| compound | space group | method | volume per atom [Å3/atom] | observed |
|---|---|---|---|---|
| yttrium molybdate | C2/c | r²SCAN | 13.4 | Y2Mo3O12 (P-421m): volume = 16.54 Å³/atom (293 K, diffraction) |
| Hf3ZrIr12 | P4/mmm | r²SCAN | 15.3 | - |
| Ga4Zn3NiCa2 | P-4m2 | r²SCAN | 18.2 | - |
| Ga6ZrSc | P4/mmm | r²SCAN | 17.0 | - |
| FeYBC | P4/nmm | r²SCAN | 12.5 | - |
| BiCrNbO6 | Cmm2 | r2SCAN+U | 12.2 | - |
| Dy3S2Cl5 | Pnma | r²SCAN | 23.3 | - |
| Ga12Zn2Ag5 | C2/m | r²SCAN | 18.6 | - |
| CuCs4O2 | C2/m | r2SCAN+rVV10 | 41.7 | - |
| PuInKCl5 | P-1 | r2SCAN+U | 33.8 | - |
| Bi2ZnBa7O2 | I4/mmm | r2SCAN+rVV10 | 34.7 | - |
| bismuth diselenide | P1 | r2SCAN+rVV10 | 30.5 | - |
| PbCs4Cl6 | R-3c | r2SCAN+rVV10 | 37.0 | - |
| Ni2Y2GeSi | P-6m2 | r²SCAN | 18.4 | - |
| Ra2CeTaO6 | C2/m | r2SCAN+U | 16.5 | - |
| AuYSi2 | P2_1/m | r²SCAN | 18.9 | - |
| Tl3YSb2Se6 | C2/m | r2SCAN+rVV10 | 28.4 | - |
| CdCs4Cl6 | R-3c | r2SCAN+rVV10 | 35.1 | - |
| Pu2C2Br | C2/c | r²SCAN | 19.2 | - |
| VMnCa2O6 | P-1 | r2SCAN+U | 10.9 | - |
| VSnCs2Cl6 | Fm-3m | r2SCAN+U+rVV10 | 29.2 | - |
| TiURbO5 | C2/c | r2SCAN+U | 17.1 | - |
| Co2PrAs2 | I4/mmm | r²SCAN | 16.8 | - |
| Rb2Pa2PuTe6 | C2/m | r2SCAN+rVV10 | 41.3 | - |
| VPuNaCl6 | P-31c | r2SCAN+U | 26.5 | - |
| Hg3SrCs4F12 | Im-3m | r²SCAN | 19.8 | - |
| GdLiSeS | R3m | r²SCAN | 22.3 | - |
| SrCuScTeSe2 | Cmcm | r2SCAN+rVV10 | 24.7 | - |
| Sn4Pd2CaSr | Amm2 | r²SCAN | 24.3 | - |
| MgGe2VO6 | P2_1/c | r2SCAN+U | 11.6 | - |
| Ir5FeSc2B2 | P4/mbm | r²SCAN | 13.3 | volume = 13.30 Å³/atom (diffraction) |
| NpLa3O7 | P-1 | r²SCAN | 16.2 | - |